According to MS2, tetragonal perovskite barium metatitanate (at 7.5 GPa) (remark: doubtful) has a reciprocal of the direction-averaged inverse hole effective mass of 1.143 m0. According to WC, Pb2SSe (P4/nmm) (+0.75% biaxial strain in the (001) plane) (remark: doubtful: the result may owe much to the strain of another method's geometry) has a computed lowest direct bandgap of 0.320 eV. When unstrained PbS0.5Se0.5 (alloy, Fm-3m) is measured, the band gap is 0.33 eV (300 K). At the optB88-vdW level, boron nitride (Fmm2) (-1.2% biaxial strain in the (010) plane) shows a computed energy gap of 3.29 eV. Experiment gives unstrained BN (h-BN, P63/mmc) a band gap of 6.1 eV. According to LDA+SOC, AuMn (Pm-3m) (+1% uniaxial strain along [001]) has an electronic density of states near the Fermi level (within about 0.4 eV) of 0.653 states/eV per atom and a maximum atom-resolved spin moment of 3.591 Bohr magnetons. In experiments on unstrained AuMn (phase not stated), the ordered moment is 4.6 μB (for Mn, neutron diffraction). At the r²SCAN level, ZnMgO2 (R-3m) (+1% uniaxial strain along [0001]) (remark: without LO-TO splitting) shows a highest phonon wavenumber at q = 0 (without LO–TO splitting) of 632 cm-1. According to GGA-PBE, antifluorite dilithium selenide (Fm-3m) (remark: without LO-TO splitting) has a highest phonon wavenumber at q = 0 (without LO–TO splitting) of 336 cm-1. At the SevenNet-0 (machine-learned potential) level, NbOTe (Cmmm) shows a bulk elastic modulus of 76 GPa. At the GGA-PBEsol level, SiC (P63/mmc) shows an electronic density of states near the Fermi level (within about 0.2 eV) of 0.116 states/eV per atom and a relative total energy (P63mc phase taken as zero) of 712.3 meV atom⁻¹. According to PBE+D3(BJ), ReMoTe4 (Cm) (-1% uniaxial strain along [010]) has a longest Re–neighbour distance in the first coordination sphere of 3.355 Å and an average transverse strain of 0.380 %. At the GGA-PBE level, InSc4N5 (C2/m) (+1.6% biaxial strain in the (001) plane, other dimensions held) shows a mean nearest-neighbour distance of 2.248 Å, a minimum first-shell distance around N of 2.220 Å and a longest N–neighbour distance in the first coordination sphere of 2.374 Å. According to vdW-DF, SbB3N4 (P-6m2) has a computed energy gap of 0.00 eV. At the GGA-PBE level, GeSiN2O (Cm) shows a mean atomic volume of 13.2 Å³/atom. According to revTPSS, Zn3CdSSe3 (R3m) has a reciprocal of the direction-averaged inverse hole effective mass of 0.281 m0. At the LAK level, Nb2Ta2CN3 (Cm) shows an electronic density of states near the Fermi level (within about 0.2 eV) of 0.281 states/eV per atom. According to SCAN, TiZrN2 (P-6m2) (+1.5% biaxial strain in the (0001) plane) has a mean atomic volume of 11.1 Å³/atom. At the EAM (force field) level, Al5Co (R-3c) (remark: without LO-TO splitting) shows a highest phonon wavenumber at q = 0 (without LO–TO splitting) of 314 cm-1. According to MACE-MPA-0 (machine-learned potential), Al2PSb (P3m1) has a mean atomic volume of 24.9 Å³/atom. According to SevenNet-l3i5 (machine-learned potential), cubic perovskite lanthanum aluminium oxide (-3% uniaxial strain along [111]) has a mean atomic volume of 10.9 Å³/atom. As measured, unstrained LaAlO3 (Pm-3m) has a volume of 11.11 Å³/atom (diffraction). At the PET-MAD-S 1.6+D3(BJ) (machine-learned potential) level, B8N6PAs (Pmm2) shows a ΔHf of -0.44 eV/atom. According to r2SCAN+D3(BJ)-ATM, gallium monosulfide (R-3m) has a C33 of 33.48 GPa and a C44 of 9.60 GPa. According to rSCAN, fcc copper has a mean atomic volume of 11.5 Å³/atom. In experiments on it, the volume is 11.81 Å³/atom (diffraction). According to GGA-PBEsol, Au2ZnGeS4 (I-42m) has an a-axis length of 5.375 Å, a unit-cell edge length c of 11.58 Å, a ρ_calc of 6.554 g/cm³, a mean nearest-neighbour distance of 2.333 Å, a minimum first-shell distance around S of 2.275 Å and a longest S–neighbour distance in the first coordination sphere of 2.470 Å. According to GGA-PBE, Pt2GeSi (Pmn2_1) (+3% biaxial strain in the (001) plane, other dimensions held) has a mean nearest-neighbour distance of 2.491 Å, a minimum first-shell distance around Si of 2.442 Å and a longest Si–neighbour distance in the first coordination sphere of 2.743 Å. At the LDA level, SnCdO2 (P4/nmm) shows a computed energy gap of 0.97 eV.